r²SCAN run on TlRh(CO3)2 (space group R-3) finished: mean atomic volume = 12.9 Å3/atom
r²SCAN run on Ca2PbHfO6 (space group P21/c) finished: mean atomic volume = 13.1 Å3/atom
r²SCAN run on Sc2Ni3Ge (space group P63/mmc) finished: mean atomic volume = 14.0 Å3/atom
r²SCAN run on Y3S2 (space group R-3c) finished: mean atomic volume = 24.6 Å3/atom
r²SCAN run on LaCm3O4Cl4 (space group Amm2) finished: mean atomic volume = 18.5 Å3/atom
r²SCAN+U+rVV10 run on (H3O)Cr(H5O2)F5·2H2O (space group Pc) finished: mean atomic volume = 8.3 Å3/atom
r²SCAN run on tetragonal SrNbO3 finished: mean atomic volume = 13.1 Å3/atom [measured: SrNbO3 (Pnma): volume 13.07 Å³/atom (diffraction)]
r²SCAN+U run on YFeCrO5 (space group P21/c) finished: mean atomic volume = 11.2 Å3/atom
r²SCAN run on PdTiTeO6 (space group P-31c) finished: mean atomic volume = 11.8 Å3/atom
r²SCAN run on SrPdGe (space group P213) finished: mean atomic volume = 24.3 Å3/atom
r²SCAN run on Ca12Ni6Ga (space group Im-3) finished: mean atomic volume = 26.5 Å3/atom
r²SCAN run on Rb2AgBrF3 (space group Amm2) finished: mean atomic volume = 23.2 Å3/atom
r²SCAN run on LiCePa2Se4 (space group P2/m) finished: mean atomic volume = 24.8 Å3/atom
r²SCAN run on Y3Mo2N6 (space group I4/mmm) finished: mean atomic volume = 13.1 Å3/atom
r²SCAN run on ZrRhPt6 (space group P4/mmm) finished: mean atomic volume = 15.7 Å3/atom
r²SCAN run on Zr3RhAl3Si2 (space group P-62m) finished: mean atomic volume = 16.8 Å3/atom
r²SCAN run on La4Zn3Ge (space group P4/mmm) finished: mean atomic volume = 26.6 Å3/atom
r²SCAN run on Cs2RbEuF6 (space group P21/c) finished: mean atomic volume = 22.9 Å3/atom
r²SCAN+U run on CuMnAu2O6 (space group C2/c) finished: mean atomic volume = 11.5 Å3/atom
r²SCAN run on PbGd2O2 (space group I4/mmm) finished: mean atomic volume = 21.3 Å3/atom
r²SCAN run on Ag2Ru2O7 (space group Fd-3m) finished: mean atomic volume = 11.7 Å3/atom
r²SCAN+rVV10 run on SnSe2 (space group Ibam) finished: mean atomic volume = 32.6 Å3/atom [measured: SnSe2 (P-3m1): volume 25.74 Å³/atom (diffraction)]
r²SCAN run on La3Pd2Au4 (space group C2/m) finished: mean atomic volume = 23.8 Å3/atom
r²SCAN run on AgIn(SeO4)2 (space group R-3) finished: mean atomic volume = 13.3 Å3/atom
r²SCAN+U run on NiFe(PO4)2 (space group R3) finished: mean atomic volume = 11.7 Å3/atom
r²SCAN+rVV10 run on Pb2AuUS5 (space group Cmc21) finished: mean atomic volume = 24.2 Å3/atom
r²SCAN run on Hf2TiNi3PdAs4 (space group Pm) finished: mean atomic volume = 15.9 Å3/atom
r²SCAN run on Ni3Pt2Ga8 (space group Cmmm) finished: mean atomic volume = 15.1 Å3/atom
r²SCAN run on Hf3AuN (space group Cmcm) finished: mean atomic volume = 16.8 Å3/atom
r²SCAN+U+rVV10 run on KTlFeCl5 (space group C2/c) finished: mean atomic volume = 29.2 Å3/atom
r²SCAN run on Pa3O8 (space group P-62m) finished: mean atomic volume = 15.8 Å3/atom
r²SCAN+U+rVV10 run on Rb2KTiCl6 (space group Immm) finished: mean atomic volume = 30.0 Å3/atom